DFT results

Within r²SCAN+D4, thiourea in P2_1/c, no. 14 (pressure: 4 GPa) (remark: doubtful) is found to have a mh* (harmonic average over directions) of 1.938 m_0. ZrPd2NiSi4 in Pm, no. 6 was studied in PBEsol, where its volume equals 14.5 Å3/atom. Within LDA, RbMg3CdP3 in Pmm2, no. 25 (remark: doubtful: it includes the strain energy of another functional's geometry) is found to have a ΔHf of -0.55 eV/atom. In experiments on MnO2 (P42/mnm), the ordered moment is 2.34 μB (for Mn). hollandite-type manganese dioxide was studied in AM05 (remark: not the ground state), where its mh* (harmonic average over directions) equals 5.045 m_0 and its largest on-site spin moment equals 2.723 Bohr magnetons.